DFT results

1. Tl₂InCr₂NbSe₈ (C2/m): r²SCAN cell volume per atom 27.5 Å3/atom
2. Rb2GeBr4 (Pnma): r²SCAN electron self-trapping energy 1.36 eV, self-trapped electron level depth 2.85 eV
3. Cu₂S₃ (P-3m1), (11-22)-oriented surface: r²SCAN (remark: perhaps lowered by a distortion) surface energy σ 0.19 J m-2
4. Li₂SrO₂ (P-3m1): an estimate of Ce³⁺'s light (r²SCAN+U ΔSCF and a learned potential's force constants, scaled to measurement) estimated photon energy of 5d → 4f emission from trivalent cerium 2.42 eV
5. HfZnSi (Pnma), (011)-oriented surface: r²SCAN WF 4.57 eV
6. LiMnAl₂ (P4/mmm): r²SCAN cell volume per atom 14.5 Å3/atom
7. Sr3Cd3Si4O14 (Cm): r²SCAN heat of formation -2.72 eV atom⁻¹
8. TlBO₃ (R-3c): HSE calculated E_gap 2.22 eV
9. KBi(BO3)2 (R-3): HSE06+D3 calculated E_gap 3.48 eV
10. NiCu₃ (Pm-3m), (111)-oriented surface: RPBE (remark: on (111), nearest to Ni) ΔE‡(H₂S* dissociation, RPBE) 0.20 eV, H₂S dissociation TS energy (RPBE) -0.13 eV, RPBE energy of H₂S fragments coadsorbed on neighboring sites -0.88 eV
11. MnCo₇As₂₄ (R-3): r²SCAN cell volume per atom 17.5 Å3/atom
12. NiIr₃ (I4/mmm): r²SCAN largest site-resolved magnetic moment 0.75 μB, magnetisation μ0M 0.28 T, Fermi-level spin polarization magnitude 20 %, energy change from FM to the most stable non-FM ordering 16 meV per magnetic atom